Computed values

MgCdZnTeSe2 [Pm, No. 6] by PET-OMat-S (machine-learned potential) → aggregate shear-wave velocity V_S 1.907 km s⁻¹, θ_D^el 207.2 K
LaIrAl [P-62m, No. 189] by r2SCAN → phonon-limited basal-plane resistivity at 300 K 125.5 μΩ cm, phonon-induced electrical resistivity in the c direction at 300 K 144.1 μΩ cm, electron-phonon coupling constant λ 0.856, mean free path of electrons at 300 K 2.337 nm
NbCoNiAl [F-43m, No. 216], under an applied pressure of 4.5 GPa by HSE06 (remark: doubtful; without LO-TO splitting) → top zone-centre optical mode 316 cm-1
MnP-type iridium monosilicide by r2SCAN → formation enthalpy -0.74 eV per atom; vs experimental value: formation enthalpy = -133.89 kJ/mol
Na3Ca3P2Sb [P-62m] by PBEsol → θ_D^el 364.4 K
Ni3CuAl2 [P3m1] by PET-OMat-S (machine-learned potential) (remark: without LO-TO splitting) → top zone-centre optical mode 380 cm-1
Ti4GaC2Se [P-6m2, No. 187] by r2SCAN-L → density of states N(E) averaged over approximately E_F ± 0.2 eV 0.285 states/eV per atom
ordered InP0.4As0.4Sb0.2 [R3m, No. 160] by PBEsol (remark: without LO-TO splitting) → top zone-centre optical mode 311 cm-1
NiAl (nickel monoaluminide) [P2_13, No. 198] by r2SCAN → density of states N(E) averaged over approximately E_F ± 0.2 eV 0.335 states/eV per atom, G_Hill 91.29 GPa, E_VRH 232.2 GPa, stiffness matrix element C11 311.7 GPa, stiffness matrix element C12 98.70 GPa, stiffness matrix element C44 82.35 GPa; vs experimental value: NiAl (Pm-3m): shear modulus = 71.5 GPa (polycrystal, 295 K); NiAl (B2, Pm-3m): Young's modulus = 206 GPa
cubic cadmium peroxide [Pa-3, No. 205], (110) biaxial strain, ε = -2.4% by r2SCANh+SOC → V/N 12.1 Å³/atom
ordered Mg0.5Zn0.5Te [Pmc2_1, No. 26], +2.4% biaxial strain in (100), no Poisson relaxation by HSE06 → calculated band-gap energy 2.29 eV
SrMoF6 [P312], +1.6% biaxial strain in the (11-20) plane, other dimensions held by BLYP → total magnetic moment per atom 0.25 μ_B/atom
Sr2AuGe [Amm2] by PET-OMAD-S (machine-learned potential) → V/N 28.8 Å³/atom
PbCd2SeTe2 [Cm, No. 8], uniaxial strain ∥ [010]: -1.5% by HSEsol → calculated smallest direct gap 2.128 eV
TaMoAs2 [Imm2, No. 44], (100) biaxial strain, ε = +1% by HSE06 → calculated band-gap energy 0.00 eV
TaNi3 [Pm-3n, No. 223] by r2SCAN-L → V/N 12.5 Å³/atom; vs experimental value: TaNi3 (Pmmn): volume = 12.22 Å³/atom (diffraction)
TiGaAl2 [I4/mmm, No. 139], keeping the ZrGaAl2 lattice by LDA → density of states N(E) averaged over approximately E_F ± 0.2 eV 0.409 states/eV per atom, mean carrier speed at the Fermi energy 5.118 10⁵ m/s
Ti3CuRh2 [P4/mmm, No. 123] by PBEsol (remark: without LO-TO splitting) → top zone-centre optical mode 250 cm-1
Mg2Zn3CdSe4Te2 [P1] by PET-OMAD-S (machine-learned potential) → G_Hill 18.13 GPa, E_VRH 48.48 GPa, maximum zone-centre phonon frequency ω_max of the modelled cell 284.9 cm-1, alloy formation enthalpy from the Cm parent compounds MgZn2Se2Te and MgCd2Se2Te 0.002 meV per atom, Poisson's ratio ν_H in the Hill approximation 0.337, longitudinal acoustic velocity (polycrystalline average) 3.899 km s⁻¹
B2Al2N3As [Pmm2, No. 25] by SevenNet-l3i5 (machine-learned potential) (remark: doubtful: it relaxed to a cell whose proportions differ from the given one's by over 8%) → min. optical phonon freq. at Γ (imag. as negative) 73.99 cm-1
Hf2MnFeRu4 [I4/mmm] by r2SCAN → V/N 15.1 Å³/atom
ordered In0.5Ga0.25Al0.25As0.5P0.5 [Cm, No. 8] by SOGGA11 → V/N 24.4 Å³/atom
CdHgZn6S8 [P3m1] by r2SCAN → V/N 21.0 Å³/atom
Nb2O5 (niobium pentoxide) [C2/m, No. 12], uniaxial strain ∥ [100]: +0.8% by r2SCAN+rVV10 (remark: doubtful: it relaxed to a cell whose proportions differ from the given one's by over 8%) → V/N 16.6 Å³/atom; vs experimental value: unstrained Nb2O5 (C2/m): volume = 14.64 Å³/atom (diffraction)